{"formula": "GaNi2CeAs", "sg": "I4mm", "xc": "PBEsol", "unit-cell edge length a [Å]": 4.067, "cell length c [Å]": 9.697, "density ρ [g/cm^3]": 8.326, "⟨dNN⟩ [Å]": 2.498, "shortest interatomic distance d_min [Å]": 2.337}
{"formula": "(11-20)-oriented ordered PbS0.8Se0.2 surface", "sg": "R-3m", "case": "8.4 Å thick film", "xc": "MS2", "remark": "doubtful: it includes the strain energy of another functional's geometry", "surface energy [J/m^2]": 0.3}
{"formula": "Mo3TaS8", "sg": "Imm2", "xc": "PBE+D3(BJ)", "unit-cell edge length a [Å]": 3.191, "lattice parameter b [Å]": 23.89, "cell length c [Å]": 5.530}
{"formula": "VBGe2", "sg": "P3m1", "xc": "optB86b-vdW", "theoretical VBM–CBM gap [eV]": 0.0}
{"formula": "Ga2In5AlTe3Se5", "sg": "Pm", "xc": "PBE+D3(BJ)", "average volume per atom [A^3/atom]": 30}
{"formula": "GaCuS2", "sg": "P3m1", "xc": "SevenNet-0 (machine-learned potential)", "lowest zone-centre optic mode frequency (negative when imaginary) [cm⁻¹]": 65.17}
{"formula": "ordered MoS0.75Te1.25", "sg": "Pm", "case": "nanosheet, N = 2 layers", "xc": "PBE+D3(BJ)", "theoretical VBM–CBM gap [eV]": 0.0}
{"formula": "(1 0 0)-oriented TaTiSiGe surface", "sg": "Pmmn", "case": "7.2 Å thick film", "xc": "PBE", "DOS near EF (about ±0.2 eV) [states/eV per atom]": 0.560}
{"formula": "(1 0 1)-oriented NiO surface", "sg": "P42/mmc", "case": "12.1 Å thick film", "xc": "r²SCAN", "remark": "doubtful: it includes the strain energy of another functional's geometry", "surface energy [J/m^2]": 1.4}
{"formula": "Bi2MnTe4", "sg": "R-3m", "case": "nanosheet, N = 2 layers", "xc": "vdW-DF-cx", "total magnetic moment per atom [μ_B/atom]": 0.7}
{"formula": "InPbTe2", "sg": "P4/mmm", "xc": "PBE", "remark": "doubtful: it includes the strain energy of another functional's geometry", "ΔHf [eV per atom]": -0.3}
{"formula": "1T-HfS2", "sg": "P-3m1", "case": "nanosheet, 1 ML", "xc": "optB86b-vdW", "electron affinity [eV]": 5.3}
{"formula": "ordered ZnS0.8Te0.2", "sg": "I-4m2", "xc": "PET-OMat-S (machine-learned potential)", "remark": "without LO-TO splitting", "highest optical phonon frequency at Γ [cm⁻¹]": 307}
{"formula": "Hf3S5Se", "case": "sheet", "xc": "HSE06", "theoretical VBM–CBM gap [eV]": 1.9}
{"formula": "PbSnSSe", "sg": "R3m", "case": "(11-20) surface, 10.7 Å film", "xc": "PBE", "surface energy [J/m^2]": 0.3}
{"formula": "(1 1 0)-oriented NiPt3S4 surface", "sg": "Pmmm", "case": "9.0 Å thick film", "xc": "PBE", "surface energy [J/m^2]": 0.6}
{"formula": "NbSTe", "sg": "P-6m2", "case": "nitrogen dopant on a sulfur site, substitution level 1/8", "xc": "vdW-DF2", "remark": "doubtful: it includes the strain energy of another functional's geometry", "substitutional energy [eV]": 1.5}
{"formula": "Hf2ScC3", "sg": "P-3m1", "xc": "SevenNet-0 (machine-learned potential)", "B0 [GPa]": 234}
{"formula": "Mo3Al2C", "sg": "P4132", "case": "N substituting for C, 1 in 4", "xc": "PBEsol", "unit-cell edge length a [Å]": 6.816, "average distance from the dopant site to its 6 nearest neighbors [Å]": 2.128, "relative variation of the volume per atom [%]": -0.377}
{"formula": "MoCoNiSi6", "sg": "I4mm", "case": "(100) surface, 3.6 Å film", "xc": "PBE", "DOS near EF (about ±0.2 eV) [states/eV per atom]": 0.608}
{"formula": "(1 1 0)-oriented AlRe2B2 surface", "sg": "Cmmm", "case": "8.8 Å thick film", "xc": "PBE", "theoretical VBM–CBM gap [eV]": 0.0}
{"formula": "VRuZr", "sg": "P-62m", "xc": "PBE", "density ρ [g/cm^3]": 7.966, "⟨dNN⟩ [Å]": 2.607, "unit-cell edge length a [Å]": 6.431, "cell length c [Å]": 4.247, "mean separation ⟨d⟩ between vanadium and its 9 closest neighbors [Å]": 2.720}
{"formula": "SbVS4", "sg": "P-6m2", "case": "lead dopant on an antimony site, substitution level 1/4", "xc": "LDA", "remark": "doubtful: it includes the strain energy of another functional's geometry", "substitutional energy [eV]": 0.3}
{"formula": "CoFe", "sg": "Pm-3m", "xc": "PBEsol", "unit-cell edge length a [Å]": 2.797, "measured": "a = 2.86 Å (wairauite)"}
{"formula": "SnCaSr5GeO2", "sg": "Amm2", "xc": "SevenNet-0 (machine-learned potential)", "transverse wave speed cT in a polycrystalline solid [km/s]": 2.252, "Debye temperature ΘD from the average sound velocity [K]": 251.3}
{"formula": "(11-20)-oriented ordered Ga0.5Al0.5N surface", "sg": "P3m1", "case": "9.4 Å thick film", "xc": "PET-MAD-S 1.6 (machine-learned potential)", "surface energy [J/m^2]": 2.2}
{"formula": "PtHfSi", "sg": "Pnma", "xc": "PBEsol", "unit-cell edge length a [Å]": 6.525, "lattice parameter b [Å]": 3.865, "cell length c [Å]": 7.494, "density ρ [g/cm^3]": 14.12, "⟨dNN⟩ [Å]": 2.547, "shortest interatomic distance d_min [Å]": 2.461, "measured": "a = 6.55, b = 3.881, c = 7.505 Å (quoted from experiment, on the paper's own axes)"}
{"formula": "(1 1 0)-oriented cubic SrF2 surface", "case": "10.4 Å thick film", "xc": "HSE06@PBE", "electron affinity [eV]": 0.8}
{"formula": "(1 0 0)-oriented GaTiSb surface", "sg": "Fdd2", "case": "5.3 Å thick film", "xc": "PBEsol", "⟨dNN⟩ [Å]": 2.596, "separation of the film's two opposite outermost atomic planes [Å]": 3.606, "shortest interatomic distance d_min [Å]": 2.575}
{"formula": "(0 1 0)-oriented AlInPAs surface", "sg": "Cc", "case": "8.2 Å thick film", "xc": "HSE06@PBE", "VBM depth below vacuum [eV]": 5.7}
{"formula": "Ta2O5", "sg": "Cmmm", "case": "(010) surface, 19.5 Å film", "xc": "PW91", "VBM depth below vacuum [eV]": 5.6}
{"formula": "SnZrHf2O8", "sg": "Fmm2", "case": "neutral zirconium on the hafnium site, vs. pure elements, 24 atoms/cell", "xc": "MACE-MPA-0 (machine-learned potential)", "formation enthalpy [eV]": 0.5}